crystal; space group; case; method; remark; result; lab value
CsCl-type IrAl; -; at 4 GPa; AM05; doubtful; "density of states within about 0.2 eV of the Fermi level 0.219 states/eV per atom; mean Fermi velocity 4.075 10⁵ m/s"; -
orthorhombic Al1 B1 V1; Cmcm; on the lattice of MoAlB; DFT-LDA; -; density of states within about 0.2 eV of the Fermi level 0.586 states/eV per atom; -
rhombohedral C1 Ti1 Zr1; R3m; -; r²SCAN; -; "density of states within about 0.2 eV of the Fermi level 0.572 states/eV per atom; mean Fermi velocity 3.241 10⁵ m/s"; -
hexagonal tantalum diboride; -; -3% biaxial strain in the (11-20) plane; GGA-PBEsol; -; "density of states within about 0.2 eV of the Fermi level 0.299 states/eV per atom; mean Fermi velocity 9.227 10⁵ m/s; Drude plasma energy (mean over directions) 9.319 eV; resistivity times mean free path, ρλ (mean over directions) 5.796 10⁻¹⁶ Ω m²; energy relative to the unstrained cell 36.28 meV/atom; mean in-plane stress, positive in tension -22.56 GPa"; -
hexagonal Ga2 Y1; P6/mmm; -2.25% biaxial strain in the (11-20) plane; optB86b-vdW; doubtful: the average over energy may be far from the value at the Fermi level itself, and can even change the other way; density of states within about 0.2 eV of the Fermi level 0.430 states/eV per atom; -
tetragonal Ge4 Nb1 Ta2 Ti1; I-4m2; -; r²SCAN+SOC; -; density of states within about 0.2 eV of the Fermi level 0.617 states/eV per atom; -
rock-salt scandium arsenide; Fm-3m; -; GGA-PBE; -; "density of states within about 0.2 eV of the Fermi level 0.136 states/eV per atom; shear modulus (Hill average) 54.47 GPa; Young's modulus (Hill average) 135.0 GPa; elastic constant C11 193.7 GPa; elastic constant C12 32.38 GPa; elastic constant C44 41.69 GPa"; -
trigonal C2 Hf1 Ta1; P-3m1; on the lattice of TaNbC2; GGA-PBE; -; "density of states within about 0.2 eV of the Fermi level 0.278 states/eV per atom; mean Fermi velocity 6.114 10⁵ m/s"; -
B2 ScCu; -; -; GGA-PBEsol; -; "density of states within about 0.2 eV of the Fermi level 0.659 states/eV per atom; Drude plasma energy (mean over directions) 5.237 eV; resistivity times mean free path, ρλ (mean over directions) 9.564 10⁻¹⁶ Ω m²"; -
D019 Ni3Zr; P63/mmc; -; GGA-PBE; -; density of states within about 0.2 eV of the Fermi level 0.269 states/eV per atom; -
rhombohedral Mo1 Si1 W1; R3m; -; PW91; -; "density of states within about 0.2 eV of the Fermi level 1.071 states/eV per atom; mean Fermi velocity 3.532 10⁵ m/s"; -
NiAs-type nickel antimonide; -; -; GGA-PBE; -; "density of states within about 0.2 eV of the Fermi level 0.572 states/eV per atom; mean Fermi velocity 6.131 10⁵ m/s"; -
trigonal C1 Ta1 V1; P3m1; -; GGA-PBEsol; -; "density of states within about 0.2 eV of the Fermi level 0.390 states/eV per atom; mean Fermi velocity 2.602 10⁵ m/s; shear modulus (Hill average) 127.5 GPa; Young's modulus (Hill average) 326.9 GPa; elastic constant C11 472.3 GPa; elastic constant C12 149.2 GPa"; -
LaB6; Pm-3m; -; WC; -; density of states within about 0.2 eV of the Fermi level 0.130 states/eV per atom; -
monoclinic niobium diantimonide; C2/m; -; GGA-PBE; -; density of states within about 0.2 eV of the Fermi level 0.162 states/eV per atom; -
tetragonal Ga3 Zr1; I4/mmm; on the lattice of TiGa3; GGA-PBE; -; "density of states within about 0.2 eV of the Fermi level 0.267 states/eV per atom; mean Fermi velocity 7.396 10⁵ m/s"; -
cubic Al1 Ru2 W1; Fm-3m; -; GGA-PBE; -; "density of states within about 0.2 eV of the Fermi level 1.040 states/eV per atom; mean Fermi velocity 2.434 10⁵ m/s"; -
trigonal Si1 Ta1 W1; P3m1; -; r²SCAN; -; "density of states within about 0.2 eV of the Fermi level 0.489 states/eV per atom; mean Fermi velocity 6.008 10⁵ m/s; Drude plasma energy (mean over directions) 5.382 eV; Drude plasma energy (in the basal plane) 5.240 eV; Drude plasma energy (along c) 5.655 eV; resistivity times mean free path, ρλ (mean over directions) 11.00 10⁻¹⁶ Ω m²"; -
tetragonal Ge2 La1 Ni2; I4/mmm; -; GGA-PBE; -; density of states within about 0.2 eV of the Fermi level 0.805 states/eV per atom; -
TiAl3-type NbGa3; -; -; GGA-PBE; -; "density of states within about 0.2 eV of the Fermi level 0.158 states/eV per atom; mean Fermi velocity 3.512 10⁵ m/s"; -
WC-type NbN; P-6m2; -; r²SCAN; -; density of states within about 0.2 eV of the Fermi level 0.085 states/eV per atom; -
B2 RuGa; Pm-3m; -; GGA-PBEsol; -; "density of states within about 0.2 eV of the Fermi level 0.869 states/eV per atom; mean Fermi velocity 4.931 10⁵ m/s; shear modulus (Hill average) 103.0 GPa; Young's modulus (Hill average) 268.6 GPa; elastic constant C11 331.3 GPa; elastic constant C12 176.3 GPa"; -
hexagonal close-packed rhenium; -; -; revPBE; -; density of states within about 0.2 eV of the Fermi level 0.781 states/eV per atom; -
γ-molybdenum monocarbide; P-6m2; -; r²SCAN; -; "density of states within about 0.2 eV of the Fermi level 0.195 states/eV per atom; mean Fermi velocity 5.849 10⁵ m/s; Drude plasma energy (mean over directions) 4.187 eV; Drude plasma energy (in the basal plane) 4.380 eV; Drude plasma energy (along c) 3.771 eV; resistivity times mean free path, ρλ (mean over directions) 17.07 10⁻¹⁶ Ω m²"; -
aluminum; -; -2% uniaxial strain along [001]; vdW-DF; -; "density of states within about 0.2 eV of the Fermi level 0.423 states/eV per atom; mean Fermi velocity 14.40 10⁵ m/s; Drude plasma energy (mean over directions) 12.43 eV; Drude plasma energy (in the basal plane) 12.52 eV; Drude plasma energy (along c) 12.25 eV; resistivity times mean free path, ρλ (mean over directions) 5.132 10⁻¹⁶ Ω m²"; "unstrained Al (Fm-3m): plasma energy = 15 eV, plasma energy = 14.76 eV (Drude fit to measurements, epsilon infinity taken as 1), product of resistivity and mean free path = 7.6 10⁻¹⁶ Ω m² (single crystal, by Fuchs' model, residual resistivity against thickness); unstrained Al (fcc, Fm-3m): plasma energy = 14.75 eV (optical)"
rock-salt HfC; Fm-3m; at 4 GPa; GGA-PBE; -; density of states within about 0.2 eV of the Fermi level 0.141 states/eV per atom; -
tetragonal ordered Ta0.5Nb0.5N; P4/mmm; on the lattice of TaNbC2; r²SCAN+SOC; -; density of states within about 0.2 eV of the Fermi level 0.480 states/eV per atom; -
hexagonal vanadium diboride; -; -; GGA-PBEsol; -; "density of states within about 0.2 eV of the Fermi level 0.391 states/eV per atom; mean Fermi velocity 5.073 10⁵ m/s; shear modulus (Hill average) 256.2 GPa; Young's modulus (Hill average) 598.0 GPa; elastic constant C11 711.0 GPa; elastic constant C12 124.6 GPa"; Young's modulus = 510 GPa
cubic Laves phase ZrMo2; -; -; r²SCAN; -; density of states within about 0.2 eV of the Fermi level 0.518 states/eV per atom; -
rock-salt cadmium oxide; -; at 4 GPa; BLYP; -; density of states within about 0.2 eV of the Fermi level 0.038 states/eV per atom; -
tetragonal Ni1 Zr2; I4/mcm; at 1.5 GPa; LDA (VWN); -; density of states within about 0.2 eV of the Fermi level 1.015 states/eV per atom; -
tetragonal Al3 Co1; P4/mmm; -; vdW-DF-C09; -; "density of states within about 0.2 eV of the Fermi level 0.452 states/eV per atom; mean Fermi velocity 5.750 10⁵ m/s"; -